Computed values

DFT (r2SCAN) run on PtCo₂W [I4̄m2, tetragonal], (1 0 0) face, 5.5 Å thin film finished: theoretical band gap Eg = 0.00 eV
r²SCAN+rVV10 run on Ni₂MgSi₂ [I4/mmm, tetragonal], (1 0 0) face, 11.4 Å thin film finished: theoretical band gap Eg = 0.00 eV
HSEsol run on ThCsS₂F [P2₁/m, monoclinic] finished: theoretical band gap Eg = 3.83 eV
HISS run on Hf2NbGa [P4/mmm], (110) surface, 12.1 Å film finished: theoretical band gap Eg = 0.00 eV
PBEsol+DMFT run on MnPd3Ga2 [P4/mmm], (110) surface, 6.6 Å film finished: theoretical band gap Eg = 0.00 eV
SG4 run on PdPt₂LaSi₂ [P3̄m1, trigonal], (101̄0) face, 10.9 Å thin film finished: theoretical band gap Eg = 0.00 eV
HSE03 run on AlGa₂AsTe₃ [Cm, monoclinic] finished: theoretical band gap Eg = 0.60 eV
hybrid DFT (HSE06) run on Ni₃Fe₇ [C2/m, monoclinic], (1 0 0) face, 12.6 Å thin film finished: theoretical band gap Eg = 0.00 eV
DFT-PBEsol run on Al₈Cu₂Ag₂PtNi₃ [Fmm2, orthorhombic] finished: theoretical band gap Eg = 0.00 eV
HLE16 run on MgZnPbMnO6 [R3] finished: theoretical band gap Eg = 0.95 eV
HSEsol run on Ni₄Pd, (110) surface slab, t_film ≈ 8 Å, surface ∥ parent {210}_cubic, outermost Ni → Co finished: theoretical band gap Eg = 0.00 eV
hybrid DFT (HSE06) run on GaSrBa₂ [P4/mmm, tetragonal] finished: theoretical band gap Eg = 0.00 eV
hybrid DFT (HSE06) run on Nb₂SnO₆ [C2/c, monoclinic], (0 0 1) face, 8.3 Å thin film finished: theoretical band gap Eg = 3.47 eV; vs observed: bulk Nb2SnO6 (C2/c): optical gap 2.33 eV (roughly, with about 2.45 eV in most powders from a flux, at an unstated temperature, by diffuse reflectance)
DFT-PBEsol run on AlZn₂Mg₂ [P4/mbm, tetragonal] finished: theoretical band gap Eg = 0.00 eV
hybrid DFT (HSE06) run on AlSc₂Y [P4mm, tetragonal], (1 1 0) face, 11.7 Å thin film finished: theoretical band gap Eg = 0.00 eV
DFT-PBEsol run on Zn₆S₅Se [C2, monoclinic], (1 0 0) face, 17.2 Å thin film finished: theoretical band gap Eg = 2.09 eV
HISS+SOC run on ordered Sn₀.₅Ge₀.₅Te [Fdd2, orthorhombic], (1 0 0) face, 19.4 Å thin film finished: theoretical band gap Eg = 0.57 eV
HISS+SOC run on GaBNP [C2/m, monoclinic], free-standing 2D crystal, 2 monolayers (remark: doubtful: the k-points may have missed a band edge, or a crossing of bands) finished: theoretical band gap Eg = 2.64 eV
HSE06@PBE run on hexagonal La₂O₂S, (112̄0) face, 6.0 Å thin film finished: theoretical band gap Eg = 3.35 eV
hybrid DFT (HSE06) run on InZn₂Mg₃, (110) surface slab, thickness ≈ 9 Å, indices referred to the ordered cell finished: theoretical band gap Eg = 0.00 eV
hybrid DFT (HSE06) run on Ni₂Pt₃Co [C2/m, monoclinic], (1 0 0) face, 12.9 Å thin film finished: theoretical band gap Eg = 0.00 eV
HISS+SOC run on UNa₄O₅ [I4/m, tetragonal], (0 0 1) face, 4.6 Å thin film finished: theoretical band gap Eg = 4.49 eV
OFR2 run on Al₃PdCo₂Zr₃ [P6̄2m, hexagonal], (101̄0) face, 18.0 Å thin film finished: theoretical band gap Eg = 0.00 eV
optB86b-vdW run on Al₂GaAs₃ [Pmn2₁, orthorhombic], (1 0 0) face, 6.0 Å thin film finished: theoretical band gap Eg = 0.37 eV
hybrid DFT (HSE06) run on TiYGe [I4/mmm, tetragonal] finished: theoretical band gap Eg = 0.00 eV
hybrid DFT (HSE06) run on NiIr₄ [I4/m, tetragonal], (1 0 0) face, 11.9 Å thin film finished: theoretical band gap Eg = 0.00 eV
HSE12s run on TiGe2, (0001) film, about 11 Å thick, with Ta for the outermost Ti finished: theoretical band gap Eg = 0.00 eV
hybrid DFT (HSE06) run on PtMnSe₄ [P2/m, monoclinic] finished: theoretical band gap Eg = 0.00 eV
DFT-PBEsol run on Ca2Ni [Cmcm], (100) surface, 8.3 Å film finished: theoretical band gap Eg = 0.00 eV
DFT-PBEsol run on FeZrP [Pnma, orthorhombic] finished: theoretical band gap Eg = 0.00 eV
DFT-PBEsol run on K₈Au₄P₂BiSb [Imm2, orthorhombic] finished: theoretical band gap Eg = 0.91 eV
optPBE-vdW run on BaMn2C2 [I4/mmm], (101) surface, 10.2 Å film finished: theoretical band gap Eg = 0.00 eV